First-principles data

Crystal & Symmetry & Functional & Static dielectric constant & expt. \\
\hline
Zn$_{3}$Al$_{2}$Te$_{6}$ & R3 & HSEsol & 10 & - \\
Ag$_{2}$HgSiSeS$_{3}$ & Pc & r²SCANh & 12 & - \\
La3Si6N11 & P4bm & r²SCAN & 14 & - \\
Na$_{3}$Sr$_{2}$TaO$_{6}$ & Fddd & PBE0 & 14 & - \\
PbSb2O6-type CaSb2O6 & P-31m & r²SCANh & 9 & - \\
Cr$_{8}$O$_{21}$ & P1 & r²SCAN, with HSE06's ε∞ & 7 & - \\
Mg4MnSe5 & I-4 & r²SCAN+rVV10, with HSE06's ε∞ & 7 & - \\
LaAuO$_{3}$ & Pbcm & r²SCAN & 14 & - \\
Bi$_{2}$FeGaO$_{6}$ & R3 & r²SCAN+U, with HSE06's ε∞ & 41 & - \\
Mg$_{3}$Se$_{2}$S & Cmc2$_{1}$ & HSE & 7 & - \\
Ca$_{2}$PdH$_{4}$ & I4/mmm & HSEsol & 16 & - \\
AgBSe$_{2}$ & I$\bar{4}$2d & r²SCANh & 10 & - \\
Gd$_{2}$WO$_{6}$ & P2$_{1}$2$_{1}$2$_{1}$ & r²SCAN+U, with HSE06's ε∞ & 19 & - \\
Cs$_{2}$HgSiTe$_{4}$ & I$\bar{4}$2m & r²SCANh & 9 & - \\
CuMo$_{2}$O$_{7}$ & P2/c & r²SCAN+U, with HSE06's ε∞ & 10 & - \\
Mg$_{3}$FeGe$_{2}$O$_{8}$ & Pmc2$_{1}$ & r²SCAN+U, with HSE06's ε∞ & 8 & - \\
Cu$_3$TbS$_3$ & R-3 & r²SCAN & 16 & - \\
Cu2Ti3O8 & C2/m & r²SCAN+U, with HSE06's ε∞ & 32 & - \\
Al(IO$_{3}$)$_{3}$ & P6$_{3}$ & r²SCAN & 8 & - \\
Er$_{2}$(SO$_{4}$)$_{3}$ & Pbcn & HSE & 6 & - \\
MgGa$_{2}$Se$_{2}$S$_{2}$ & R$\bar{3}$m & r²SCAN+rVV10 & 9 & - \\
Cu$_{2}$MgGeSe$_{4}$ & I$\bar{4}$2m & r²SCAN & 12 & - \\
BaZrSi$_{3}$O$_{9}$ & P$\bar{6}$c2 & r²SCAN & 9 & static permittivity 7.68 (polycrystal, microwave resonance) \\
ZnInGaO$_{4}$ & R3m & r²SCANh & 10 & - \\